MnSmS2Br (space group No. 62)
functional: DFT-PBE
volume: 22.5 Å³ per atom

NiIrTi2Si2 (space group No. 31), +1.5% biaxial strain in the (100) plane
functional: DFT-PBEsol
volume: 13.8 Å³ per atom

K2TeCl6 (space group No. 225)
functional: DFT-PBEsol
volume: 28.7 Å³ per atom
observed: volume 28.96 Å³/atom (diffraction)

SnGeSi2O8 (space group P1), -0.8% uniaxial strain along [001]
functional: PET-OMat-S (machine-learned potential)
volume: 17.5 Å³ per atom